Simulation summary

SevenNet-l3i5+D3(BJ) (machine-learned potential) run on MgZn₂O₃ (space group P3m1, trigonal), -1.2% axial strain in the [112̄0] direction finished: volume = 12.0 Å³/atom
PET-OMat-S (machine-learned potential) run on Ti₄RuFe₃ (space group P4/mmm, tetragonal) finished: volume = 13.4 Å³/atom
DFT-r2SCAN run on Ta2O5 (space group Pbam) finished: volume = 17.3 Å³/atom; vs measured: Ta2O5 (Pmmm): volume 12.73 Å³/atom (diffraction)
DFT-r2SCAN run on In₆Al₂P₃As₅ (space group R3m, rhombohedral) finished: volume = 26.0 Å³/atom
DFT-HSE06 run on AlGaO3 (space group C2/c) finished: volume = 9.8 Å³/atom
DFT-r2SCAN run on HfTi₂B₄ (space group Immm, orthorhombic) finished: volume = 10.3 Å³/atom
DFT-PBEsol run on CaCuO₂ (space group Cmmm, orthorhombic), (010) in-plane biaxial strain of -1.5% finished: volume = 11.3 Å³/atom
HISS+SOC run on Ti₃Te₄ (space group R3̄, rhombohedral) finished: volume = 27.9 Å³/atom
DFT-r2SCAN run on RuIr (space group P3̄m1, trigonal) finished: volume = 13.9 Å³/atom
vdW-DF2 run on spinel nickel germanate, -3% axial strain in the [110] direction finished: volume = 10.8 Å³/atom
OFR2 run on Au3VS3Te (space group R3m) finished: volume = 25.2 Å³/atom
PET-OMat-S (machine-learned potential) run on LiCu₄S₄ (space group P3̄m1, trigonal) finished: volume = 16.1 Å³/atom
DFT-PBEsol run on AlIn₂N₂P (space group P3m1, trigonal) finished: volume = 16.5 Å³/atom
DFT-PBEsol run on Sc₅Cu₄Al (space group P4/mmm, tetragonal) finished: volume = 17.0 Å³/atom
DFT-HSE06 run on Sr₂CaPBi (space group P4/mmm, tetragonal), P = 1.5 GPa finished: volume = 34.5 Å³/atom
MEAM (force field) run on MnCoNi4 (space group Pmmm) finished: volume = 11.2 Å³/atom
DFT-r2SCAN run on 6H-ZnS (space group P63mc), -1.5% uniaxial strain along [11-20] finished: volume = 19.4 Å³/atom; vs measured: unstrained ZnS (10-layer polytype, P63mc): volume 19.76 Å³/atom (diffraction)
HSE06+D3 run on AuAsS (space group Pca21), +1.5% biaxial strain in the (001) plane finished: volume = 22.5 Å³/atom
PET-OMat-S (machine-learned potential) run on magnesium iron hexahydride (Mg₂FeH₆) (space group Fm3̄m, cubic) finished: volume = 7.3 Å³/atom; vs measured: volume 7.38 Å³/atom (diffraction)
r2SCAN+D4 run on gamma-MgH2 (space group Pbcn), -0.8% uniaxial strain along [010] finished: volume = 9.6 Å³/atom; vs measured: unstrained MgH2 (P42/mnm): volume 10.27 Å³/atom (diffraction)
rev-vdW-DF2 run on SiSSe (space group P2₁/c, monoclinic), +1% axial strain in the [001] direction finished: volume = 24.9 Å³/atom
PET-OMAD-S (machine-learned potential) run on Pd₃ZnO₆ (space group Cmmm, orthorhombic), -0.5% axial strain in the [010] direction finished: volume = 10.8 Å³/atom
DFT-r2SCAN run on Y₃Ni₂Cu₃ (space group P6̄2m, hexagonal) finished: volume = 18.2 Å³/atom
r2SCAN+D3(BJ) run on C₁₄H₁₄N₄O₆ (space group P1̄, triclinic), P = 1.5 GPa finished: volume = 8.1 Å³/atom; vs measured: C14H14N4O6 (P-1) at ambient pressure: volume 8.87 Å³/atom (100 K, diffraction)
HSE06+D3(BJ) run on niobium ditelluride (NbTe₂) (space group Fmm2, orthorhombic) finished: volume = 24.4 Å³/atom; vs measured: NbTe2 (C2/m): volume 26.20 Å³/atom (diffraction)
DFT-r2SCAN run on Ba₂NbMoO₆ (space group Fm3̄m, cubic) (remark: not the ground state; doubtful) finished: volume = 13.8 Å³/atom
DFT (LDA) run on corundum-type gallia finished: volume = 9.6 Å³/atom; vs measured: Ga2O3 (C2/m): volume 10.44 Å³/atom (273 K, diffraction)
rVV10 run on C₂₆H₁₂Br₄GaS₁₄ (space group P2₁/m, monoclinic), (001) in-plane biaxial strain of -1.6% finished: volume = 15.4 Å³/atom; vs measured: unstrained C26H12Br4GaS14 (P21/m): volume 16.26 Å³/atom (298 K, diffraction)
DFT-PBEsol run on Mg₈SSe₇ (space group P3m1, trigonal) finished: volume = 25.7 Å³/atom
TPSS run on Ca₄BiSe₂Cl (space group I4/mmm, tetragonal) finished: volume = 28.3 Å³/atom
DFT-PBEsol run on Pb₅SnS₅Se (space group Pm, monoclinic), -1% axial strain in the [100] direction finished: volume = 25.6 Å³/atom
HISS run on SnGeSi (space group P3̄m1, trigonal) finished: volume = 25.2 Å³/atom